compound & space group & lab value & functional & result \\
\hline
MgZnSi$_2$As$_4$ & Ama2, #40 & - & SevenNet-0 (machine-learned potential) & G$_{VRH}$ 13.55 GPa; E$_{Hill}$ 37.43 GPa; maximum zone-centre vibrational frequency of the computational cell 377.6 cm⁻¹; Hill-averaged Poisson ratio 0.382; polycrystalline longitudinal elastic wave velocity v$_l$ 4.259 km/s; polycrystalline shear wave velocity 1.863 km/s \\
Mn$_6$Fe$_3$CoNi$_2$ & Cm, #8 & - & MACE-MPA-0 (machine-learned potential) & G$_{VRH}$ 98.04 GPa; E$_{Hill}$ 244.4 GPa; maximum zone-centre vibrational frequency of the computational cell 250.5 cm⁻¹; formation energy referenced to the Cm phases of Mn$_2$FeNi and Mn$_2$FeCo 0.116 meV per atom; Hill-averaged Poisson ratio 0.247; polycrystalline longitudinal elastic wave velocity v$_l$ 5.802 km/s \\
LaPd$_5$Al$_2$ & I4/mmm, #139 & - & PET-MAD-S 1.6 (machine-learned potential) & G$_{VRH}$ 44.72 GPa; E$_{Hill}$ 118.9 GPa; c$_{11}$ 183.7 GPa; c$_{12}$ 84.16 GPa; c$_{13}$ 86.48 GPa; c$_{33}$ 163.6 GPa \\
W$_2$Pd & P4/nmm, #129 & - & PET-OMat-S (machine-learned potential) & G$_{VRH}$ 81.91 GPa; E$_{Hill}$ 221.6 GPa; c$_{11}$ 331.4 GPa; c$_{12}$ 241.4 GPa; c$_{13}$ 191.9 GPa; c$_{33}$ 341.0 GPa \\
Hf$_2$CuGa$_2$ & P4/mbm, #127 & - & PET-OMAD-S (machine-learned potential) & G$_{VRH}$ 81.25 GPa; E$_{Hill}$ 198.9 GPa; c$_{11}$ 203.7 GPa; c$_{12}$ 64.09 GPa; c$_{13}$ 86.71 GPa; c$_{33}$ 200.9 GPa \\
In$_2$Ga$_4$As$_3$Sb$_3$ & P31m, #157 & - & DFT-PBEsol & G$_{VRH}$ 29.64 GPa; E$_{Hill}$ 75.42 GPa; c$_{11}$ 98.71 GPa; c$_{12}$ 38.82 GPa; c$_{13}$ 26.23 GPa; c$_{33}$ 116.4 GPa \\
BaPb$_3$Ca$_4$Te$_8$ & I4/mmm, #139 & - & PET-OMat-S (machine-learned potential) & G$_{VRH}$ 21.01 GPa; E$_{Hill}$ 52.80 GPa; maximum zone-centre vibrational frequency of the computational cell 175.2 cm⁻¹; formation energy referenced to the P4/mmm phases of BaCaTe$_2$ and PbCaTe$_2$ 5.737 meV per atom; Hill-averaged Poisson ratio 0.257; polycrystalline longitudinal elastic wave velocity v$_l$ 3.360 km/s \\
RbCdInCl$_6$ & P312, #149 & - & PET-OMAD-S+D3(BJ) (machine-learned potential) & G$_{VRH}$ 6.63 GPa; E$_{Hill}$ 17.77 GPa; c$_{11}$ 40.92 GPa; c$_{12}$ 22.92 GPa; c$_{13}$ 15.18 GPa; c$_{33}$ 14.37 GPa \\
Y$_6$PbGeC$_2$ & Fm$\bar{3}$m, #225 & - & PET-MAD-S 1.6 (machine-learned potential) & G$_{VRH}$ 58.71 GPa; E$_{Hill}$ 142.1 GPa; maximum zone-centre vibrational frequency of the computational cell 514.4 cm⁻¹; formation energy referenced to the Pm$\bar{3}$m phases of Y$_3$GeC and Y$_3$PbC 5.199 meV per atom; Hill-averaged Poisson ratio 0.210; polycrystalline longitudinal elastic wave velocity v$_l$ 5.143 km/s \\
Ga$_2$Al$_2$PSb$_3$ & Pmm2, #25 & - & GAM & G$_{VRH}$ 33.42 GPa; E$_{Hill}$ 81.44 GPa; maximum zone-centre vibrational frequency of the computational cell 385.2 cm⁻¹; Hill-averaged Poisson ratio 0.218; calculated Vickers hardness (empirical relation) 5.047 GPa; polycrystalline longitudinal elastic wave velocity v$_l$ 4.623 km/s \\
Zr$_6$PdSe$_2$ & P$\bar{6}$2m, #189 & - & PET-MAD-S 1.6 (machine-learned potential) & G$_{VRH}$ 57.19 GPa; E$_{Hill}$ 149.3 GPa; c$_{11}$ 194.9 GPa; c$_{12}$ 80.15 GPa; c$_{13}$ 100.1 GPa; c$_{33}$ 204.3 GPa \\
CdAlBiTe & Cm, #8 & - & DFT-PBEsol & G$_{VRH}$ 18.25 GPa; E$_{Hill}$ 47.80 GPa; Hill-averaged Poisson ratio 0.309; polycrystalline longitudinal elastic wave velocity v$_l$ 3.322 km/s; polycrystalline shear wave velocity 1.744 km/s; θ$_D$ from elastic constants 181.2 K \\
Y3Sc2AlIn2N8 & P2/m & - & DFT-PBEsol & G$_{VRH}$ 104.3 GPa; E$_{Hill}$ 261.4 GPa; Hill-averaged Poisson ratio 0.253; polycrystalline longitudinal elastic wave velocity v$_l$ 7.217 km/s; polycrystalline shear wave velocity 4.148 km/s; θ$_D$ from elastic constants 592.2 K \\
BeSiAs$_2$ & Pmn2$_1$, #31 & - & SOGGA11 & G$_{VRH}$ 48.74 GPa; E$_{Hill}$ 122.5 GPa; maximum zone-centre vibrational frequency of the computational cell 564.9 cm⁻¹; Hill-averaged Poisson ratio 0.257; polycrystalline longitudinal elastic wave velocity v$_l$ 6.014 km/s; polycrystalline shear wave velocity 3.442 km/s \\
Ti$_8$Mo$_4$Ni$_3$Rh & Pm$\bar{3}$m, #221 & - & PET-OMat-S (machine-learned potential) & G$_{VRH}$ 70.41 GPa; E$_{Hill}$ 185.6 GPa; maximum zone-centre vibrational frequency of the computational cell 323.4 cm⁻¹; formation energy referenced to the Fm$\bar{3}$m phases of Ti$_2$MoNi and Ti$_2$MoRh 2.784 meV per atom; Hill-averaged Poisson ratio 0.318; polycrystalline longitudinal elastic wave velocity v$_l$ 5.981 km/s \\
Co$_2$MoSi$_3$ & R3m, #160 & - & MACE-MPA-0 (machine-learned potential) & G$_{VRH}$ 67.46 GPa; E$_{Hill}$ 180.5 GPa; c$_{11}$ 276.1 GPa; c$_{12}$ 126.5 GPa; c$_{13}$ 140.9 GPa; c$_{33}$ 303.9 GPa \\
Zr2TiCo2Si3 & Cmc21 & - & MACE-MPA-0 (machine-learned potential) & G$_{VRH}$ 87.27 GPa; E$_{Hill}$ 222.5 GPa; maximum zone-centre vibrational frequency of the computational cell 420.1 cm⁻¹; formation energy referenced to the Cmcm phases of Zr$_3$Co$_2$Si$_3$ and Ti$_3$Co$_2$Si$_3$ 8.745 meV per atom; Hill-averaged Poisson ratio 0.275; polycrystalline longitudinal elastic wave velocity v$_l$ 6.831 km/s \\
TiSi3C4 & P3m1 & - & DFT-PBEsol & G$_{VRH}$ 97.08 GPa; E$_{Hill}$ 251.8 GPa; c$_{11}$ 416.6 GPa; c$_{12}$ 110.4 GPa \\
In$_3$GaAs$_4$ & Pm$\bar{3}$m, #221 & - & MACE-MPA-0 (machine-learned potential) & G$_{VRH}$ 28.20 GPa; E$_{Hill}$ 73.99 GPa; Hill-averaged Poisson ratio 0.312; polycrystalline longitudinal elastic wave velocity v$_l$ 3.954 km/s; polycrystalline shear wave velocity 2.067 km/s; θ$_D$ from elastic constants 244.0 K \\
SnSiO$_4$ & Pc, #7 & - & SevenNet-0 (machine-learned potential) & G$_{VRH}$ 16.18 GPa; E$_{Hill}$ 38.28 GPa; maximum zone-centre vibrational frequency of the computational cell 1088 cm⁻¹; Hill-averaged Poisson ratio 0.183; polycrystalline longitudinal elastic wave velocity v$_l$ 3.638 km/s; polycrystalline shear wave velocity 2.266 km/s \\
HfTaFe$_4$ & F$\bar{4}$3m, #216 & - & MACE-MPA-0 (machine-learned potential) & G$_{VRH}$ 68.03 GPa; E$_{Hill}$ 181.3 GPa; c$_{11}$ 254.3 GPa; c$_{12}$ 144.1 GPa; c$_{44}$ 78.30 GPa; Hill-averaged Poisson ratio 0.333 \\
ZrTi$_2$N$_4$ & Cmcm, #63 & - & MACE-MPA-0 (machine-learned potential) & G$_{VRH}$ 135.8 GPa; E$_{Hill}$ 345.6 GPa; Hill-averaged Poisson ratio 0.273 \\
Zn$_5$S$_4$Te & I$\bar{4}$, #82 & - & MACE-MPA-0 (machine-learned potential) & G$_{VRH}$ 29.05 GPa; E$_{Hill}$ 75.32 GPa; c$_{11}$ 92.96 GPa; c$_{12}$ 41.73 GPa; c$_{13}$ 49.78 GPa; c$_{33}$ 86.36 GPa \\
antifluorite Mg2Ge & Fm-3m & shear modulus 46.9 GPa (single crystal, isotropic average of measured single-crystal elastic constants), C11 117.9 GPa, C12 23 GPa (sound velocities), C44 47 GPa (single crystal, 298 K, adiabatic) & DFT-r2SCAN & G$_{VRH}$ 50.13 GPa; E$_{Hill}$ 116.2 GPa; c$_{11}$ 125.7 GPa; c$_{12}$ 22.36 GPa; c$_{44}$ 49.13 GPa; Hill-averaged Poisson ratio 0.159 \\